Computed values

Task: estimate the r2SCAN result for MAX-phase Ti2GaC.
Answer: mean atomic volume 13.6 Å³ per atom

Task: estimate the r2SCAN result for Zr2Pd2InP (I-42d) (+2.25% biaxial strain in the (100) plane).
Answer: mean atomic volume 20.3 Å³ per atom

Q: What does r2SCAN give for Hg3Mg5S7Se (P3m1)?
A: The mean atomic volume is 24.3 Å³ per atom.

Q: What does MACE-MPA-0 (machine-learned potential) give for In2Ga2P3Sb (Cm) (biaxially strained by -3% in the (010) plane)?
A: The mean atomic volume is 25.1 Å³ per atom.

Task: estimate the HSE06 result for Hf6Co4Cu5Au (Amm2) (-0.8% uniaxial strain parallel to [001]).
Answer: mean atomic volume 15.7 Å³ per atom

Q: What does r2SCAN give for MgGa2SnN4 (Pmm2)?
A: The mean atomic volume is 12.7 Å³ per atom.

Q: What does SOGGA give for PtAg3 (Pm-3m)?
A: The mean atomic volume is 15.9 Å³ per atom.

Task: estimate the r2SCAN result for MgCo4Zn3 (P4/mmm).
Answer: mean atomic volume 12.6 Å³ per atom

Q: What does PBEsol give for V3FeCo4 (I4/mmm) (pressurized to 7.5 GPa)?
A: The mean atomic volume is 10.6 Å³ per atom.

Task: estimate the PBEsol result for H4MnNBr3 (P63) (remark: not the ground state).
Answer: mean atomic volume 17.4 Å³ per atom

Task: estimate the PET-OMat-S (machine-learned potential) result for InAsS3Se (P1).
Answer: mean atomic volume 29.1 Å³ per atom

Task: estimate the PBEsol result for lanthanum orthochromite (R-3c) (biaxially strained by +3% in the (10-10) plane).
Answer: mean atomic volume 11.6 Å³ per atom
In the lab, unstrained LaCrO3 (R-3c) shows a volume of 11.79 Å³/atom (diffraction).

Q: What does r2SCAN+D3(BJ) give for SnW3S7Te (P3m1)?
A: The mean atomic volume is 19.8 Å³ per atom.

Task: estimate the PBEsol result for TaVPd10 (C2/m).
Answer: mean atomic volume 14.5 Å³ per atom

Q: What does r2SCAN+D3(BJ) give for HfZrMoTiO8 (P222)?
A: The mean atomic volume is 10.5 Å³ per atom.

Q: What does MS2 give for Ta2Ir (I4/mmm) (+2% uniaxial strain parallel to [001])?
A: The mean atomic volume is 16.6 Å³ per atom.